r²SCAN gives a rhenium-on-vanadium substitution in alpha-trizinc divanadate (1 of 4 replaced) (remark: doubtful) a maximum spin magnetic moment on a single atom of 0.874 μB. OFR2 gives wurtzite zinc telluride (#186) a calculated band gap of 1.39 eV. Experiment gives ZnTe (P63mc) a band gap of 2.3 eV (nanostructure, micro-photoluminescence of single nanowires at room temperature). mBEEF predicts that La2Pd2AlGa3Ge2 (#5) (remark: doubtful: it includes the strain energy of another functional's geometry) has an E_form of -0.80 eV/atom. r²SCAN gives the (10-10) surface plane of V-Cu compound VCu2 (#191) (14.3 Å thick layer) a mean nearest-neighbor separation of 2.396 Å, a film thickness (nucleus to nucleus) of 13.17 Å and a shortest interatomic distance d_min of 2.394 Å. HSE predicts that the (010) surface plane of barium zinc germanide (Ba3Zn4Ge2) (#12) (8.8 Å thick layer) has a WF of 2.53 eV. GGA-PBEsol predicts that a tantalum-on-titanium substitution in B11 TiCu (1 of 16 replaced) has a density of states N(E) averaged over approximately E_F ± 0.4 eV of 0.581 states/eV per atom. r²SCAN gives the plutonium dodecaboride (001) surface (#225) (3.7 Å thick layer) a density of states N(E) averaged over approximately E_F ± 0.2 eV of 0.383 states/eV per atom, a spin polarization near the Fermi level of 37.04 % and a maximum spin magnetic moment on a single atom of 4.910 μB. PET-OMat-S (machine-learned potential) gives ScYAsBi (#160) a mean atomic volume of 25.9 Å³ per atom. HSE predicts that Ga2AlAsSb2 (#3) has a calculated max. energy gap near E_F of 0.972 eV and a calculated energy gap between occupied and unoccupied states of 0.972 eV. r²SCAN predicts that the Zr-Cu-Al compound ZrCu4Al (#216) has a lattice constant a of 6.913 Å. r²SCAN predicts that a neutral vacancy on the nickel sublattice (site 3 of 3) in W-Ni compound WNi7 (#187) (24-atom supercell) (remark: doubtful: the average over energy may be far from the value at the Fermi level itself, and can even change the other way) has a density of states N(E) averaged over approximately E_F ± 0.4 eV of 1.235 states/eV per atom. HSE gives a (111) film of EuPd3 (about 7 Å thick, with Sc for the outermost Eu) a WF of 4.45 eV. r²SCAN predicts that a neutral Zn vacancy in BaSr2Zn (P4mm) (32-atom cell) has a density of states N(E) averaged over approximately E_F ± 0.4 eV of 1.045 states/eV per atom. HSE12s predicts that Li substituting for Pd (next to 4 Au, 7 Pd and 1 W) in WPd4Au (Pmmm) (1 in 24) has a density of states N(E) averaged over approximately E_F ± 0.4 eV of 0.408 states/eV per atom. HISS predicts that Ag2SiTe3 (Cm) has a calculated max. energy gap near E_F of 1.722 eV and a calculated energy gap between occupied and unoccupied states of 1.722 eV. rMS-RPBEl predicts that the (100) surface plane of Fe-Pd-Ni compound Fe2PdNi (#139) (7.2 Å thick layer) has a calculated band gap of 0.00 eV. r²SCAN predicts that the (11-20) surface plane of Sc-Pd-Au-In compound Sc4Pd2AuIn (#166) (4.7 Å thick layer) has a calculated band gap of 0.00 eV. r²SCAN gives the (100) surface plane of rubidium barium tantalum oxide (RbBa2TaO5) (#71) (8.1 Å thick layer) a calculated lowest direct bandgap of 2.865 eV. HSE predicts that lanthanum lutetium oxide (#12) has a mean atomic volume of 14.7 Å³ per atom. HSE06+D3(BJ) gives ordered Hf0.2Ti0.8Te2 (#164) a density of states N(E) averaged over approximately E_F ± 0.4 eV of 0.317 states/eV per atom. r²SCAN predicts that the (010) surface plane of strontium copper tantalum sulfide (SrCuTaS4) (#11) (8.3 Å thick layer) has an E_surf of 0.16 J m⁻². LDA predicts that a neutral vacancy on the yttrium sublattice in Mg3Y3PtCuAl (#143) (relative to the pure elements, supercell of 27 atoms) (remark: doubtful: it includes the strain energy of another functional's geometry) has a formation energy of 3.14 eV. HSE predicts that scandium sesquiselenide (#11) has a lattice constant a of 6.739 Å, a b-axis length of 3.861 Å, a unit-cell edge length c of 9.754 Å, a crystallographic density D_x of 4.380 g/cm^3, a mean nearest-neighbor separation of 2.643 Å and a cell angle beta (conventional cell) of 102.5 °. Experimentally, Sc2Se3 (Sc2S3 type, orthorhombic, Fddd) has a density of 4.55 g/cm³ (298 K). r²SCAN predicts that calcium copper oxide (CaCu2O3) (#59) has a lattice constant a of 4.086 Å, a b-axis length of 10.07 Å and a unit-cell edge length c of 3.561 Å. When it is measured, a = 9.949 Å (orthorhombic buckled two-leg ladder, 10 K, Pmmn setting, neutron powder diffraction, on the paper's own axes).